formula, space group, system, functional, remark, result, measured
ordered SnS0.5Te1.5, #164, lattice parameters set to Mo2STe3 values, HSE06 hybrid DFT, -, calculated energy band gap 0.00 eV, -
K2VMnF6, #225, -, PBEsol+U, without LO-TO splitting, highest Γ-point phonon frequency 524 cm-1, -
TiFeCoGa, #216, -, r2SCAN meta-GGA, -, lowest zone-center optical phonon frequency (negative if imaginary) 246.5 cm-1, -
LiNbO3-type ZnTiO3, R3c, "+3% biaxial strain in the (0001) plane, other dimensions held", DFT (PBEsol), -, lowest zone-center optical phonon frequency (negative if imaginary) 105.6 cm-1; direction-averaged optical dielectric constant 6.072; long-wavelength refractive index n_∞ averaged over polarisation directions 2.464; n_e − n_o -0.232, -
Mg2Zn2Se3Te, #8, -, r2SCAN+SOC, -, heat of formation -0.90 eV/atom, -
Fr2MoAgBr6, #225, -, HSE06 hybrid DFT, -, mean atomic volume 33.7 Å³/atom, -
Nb2WSi6, #21, lattice parameters set to V2WSi6 values, DFT (PBEsol), -, lowest zone-center optical phonon frequency (negative if imaginary) 151.2 cm-1, -
MnRh2Ga, #225, "uniaxial [001] strain of +1.5%, laterally clamped", LDA+SOC, -, net spin moment 1.02 μ_B/atom, -
YLuAl2O6, #148, -, mBEEF, -, mean atomic volume 12.4 Å³/atom, -
AlTaO4 (aluminum orthotantalate), #13, lattice parameters set to AlVO4 values, DD-RSH-CAM, -, calculated min. direct gap 6.928 eV, -
BeZnGe2As4, #82, -, HISS, -, m_h* (harmonic average over directions) 0.185 m0; Hill shear modulus 55.72 GPa; VRH-averaged elastic modulus E 135.4 GPa; highest Gamma-point phonon wavenumber of the calculated cell 524.8 cm-1; mixing enthalpy with respect to I-42d ZnGeAs2 and I-42d BeGeAs2 11.34 meV/atom; Poisson's ratio (Voigt–Reuss–Hill average) 0.215, -
CrCoGe, #194, -, HISS, doubtful: it relaxed to a cell whose proportions differ from the given one's by over 8%, mean atomic volume 13.9 Å³/atom, "volume 12.43 Å³/atom (300 K, diffraction)"
Mg4TaNbN6, #8, "biaxial ε_∥ = +0.8%, (100) plane", DFT (PBEsol), -, energy relative to the unstrained structure 0.807 meV/atom; average in-plane stress (tensile positive) 1.240 GPa, -
Be2Zn3S4Se, #119, -, DFT (PBEsol), -, CBM effective mass 0.32 m0, -
Ag2CdSiTe4, I-42m, -, HSE06 hybrid DFT, -, mean atomic volume 31.7 Å³/atom, -
Zn4S3Te, R3m, -, DFT (PBEsol), -, lowest zone-center optical phonon frequency (negative if imaginary) 39.26 cm-1, -
Cs2MnCl4Br2, I4/mmm, -, AM05+U+SOC, -, CBM effective mass 0.98 m0, -
Al4CN2O, #121, at a pressure of 12 GPa, TM, -, mean atomic volume 10.2 Å³/atom, -
W2RuCu, #65, -, PET-OMAD-S (machine-learned potential), -, lowest zone-center optical phonon frequency (negative if imaginary) 40.77 cm-1, -
Rh2PdGa, #139, -, PET-MAD-S 1.6 (machine-learned potential), -, C44 98.18 GPa; Poisson's ratio (Voigt–Reuss–Hill average) 0.397; polycrystalline longitudinal sound velocity 4.741 km s⁻¹; polycrystalline shear wave velocity 1.961 km s⁻¹; θ_D^el 273.8 K, -
TiSn3Se8, #10, -, rVV10, -, mean density of states in a window of roughly ±0.4 eV centred on E_F 0.360 states/eV per atom; Hill shear modulus 15.11 GPa; VRH-averaged elastic modulus E 39.86 GPa; Poisson's ratio (Voigt–Reuss–Hill average) 0.319, -
Hf2InN, #160, -, PET-OMat-S (machine-learned potential), -, Hill shear modulus 81.40 GPa; VRH-averaged elastic modulus E 204.6 GPa; energy relative to the P63/mmc phase 14.36 meV/atom; Poisson's ratio (Voigt–Reuss–Hill average) 0.257; polycrystalline longitudinal sound velocity 4.573 km s⁻¹; polycrystalline shear wave velocity 2.617 km s⁻¹, -
Al3BP4, #38, -, HSE06 hybrid DFT, -, "calculated density 2.463 g/cc; average distance from each atom to its closest neighbor 2.182 Å; lattice constant a 3.688 Å; lattice parameter b 7.438 Å; length of lattice vector c 10.60 Å; ⟨d_NN⟩ (Al site, 4-fold coordination) 2.339 Å", -
PbB2SO2F2, #8, -, optB86b-vdW, doubtful, m_h* (harmonic average over directions) 0.961 m0, -